{"compound": "N4NbTi3(110) slab", "space_group": "P4/mmm", "system": "4.3-Å-thick slab", "method": "DFT-PBEsol", "density of states within about 0.2 eV of the Fermi level [states/eV per atom]": 0.579}
{"compound": "Ga5Pd", "space_group": "I4/mcm", "system": "neutral V_Ga (10-fold site), calculated in a cell of 48 atoms", "method": "DFT-PBEsol", "density of states within about 0.4 eV of the Fermi level [states/eV per atom]": 0.290}
{"compound": "Ge4SOSeTe", "space_group": "Pm", "method": "SevenNet-l3i5 (machine-learned potential)", "remark": "doubtful: it includes the strain energy of another functional's geometry", "formation energy [eV/atom]": -0.3}
{"compound": "C2HfZr", "space_group": "R-3m", "system": "Cl_C, 1/14 substitution", "method": "PET-OMat-S (machine-learned potential)", "substitution energy [eV]": -0.1}
{"compound": "C3NbTa2", "space_group": "P-3m1", "system": "Ti_Nb, 1/4 substitution", "method": "DFT-PBE", "substitution energy [eV]": -0.8}
{"compound": "Bi3Sr", "space_group": "Pm-3m", "measured": "band gap 0 eV (a metal, no gap)", "method": "revPBE+D3(BJ)", "calculated band gap [eV]": 0.0}
{"compound": "rhombohedral BN", "system": "sheet, 4-layer-thick film", "measured": "BN (cubic, F-43m): electron affinity -0.3 eV", "method": "HSE06@PBE", "remark": "doubtful", "electron affinity [eV]": 0.9}
{"compound": "NiO6TiY2", "space_group": "P21/c", "method": "DFT-PBE", "magnetic moment [μB/atom]": 0.2}
{"compound": "Cl2IK", "space_group": "P21/c", "system": "neutral Cl_I (3-fold site), calculated in a cell of 32 atoms", "method": "B3LYP", "calculated widest gap near the Fermi level [eV]": 3.613, "calculated gap between filled and empty levels [eV]": 3.613}
{"compound": "B1 OZn(001) slab", "system": "6.4-Å-thick slab", "measured": "OZn (P63mc): ionisation energy 7.92 eV", "method": "MS2", "ionization potential [eV]": 5.1}
{"compound": "AlAs2Ga", "space_group": "Cm", "method": "DFT-r2SCAN", "volume [Å³/atom]": 23}
{"compound": "ZrS2", "system": "neutral Zr vacancy in a sheet, 36-atom cell", "method": "DFT-PBEsol", "height between the outermost atoms [Å]": 3.983, "mean outward shift of the defect site's first shell of neighbours [Å]": -0.295, "largest shift of a host atom [Å]": 0.784}
{"compound": "NbW2GeSi5", "space_group": "Cm", "system": "neutral Ge-on-W antisite (next to 2 Ge and 8 Si), 27-atom cell", "method": "DFT-PBEsol", "density of states within about 0.4 eV of the Fermi level [states/eV per atom]": 0.260}
{"compound": "In2GaAs2Sb", "space_group": "P3m1", "system": "neutral Sb-on-Ga antisite (next to 3 As and 1 Sb), 36-atom cell, from the pure elements", "method": "DFT-PBEsol", "formation energy [eV]": 1.3}
{"compound": "MoO12W3", "space_group": "P4", "method": "PBEsol0", "calculated widest gap near the Fermi level [eV]": 2.124, "calculated gap between filled and empty levels [eV]": 2.124}
{"compound": "4H-GaSe", "system": "sheet, 1 layer thick", "measured": "GaSe (phase not stated): electron affinity 3.35 eV", "method": "PBE0@PBE", "electron affinity [eV]": 3.1}